First-principles data

orthorhombic Hf2ZrSiO8 (Cmmm)
functional: HSEsol
computed direct gap Eg,dir: 4.194 eV

2H-WSSe
functional: r2SCAN
computed direct gap Eg,dir: 1.841 eV
experiment: WSSe (alloy, P63/mmc): optical gap 1.77 eV (1 layer, micro-photoluminescence peak)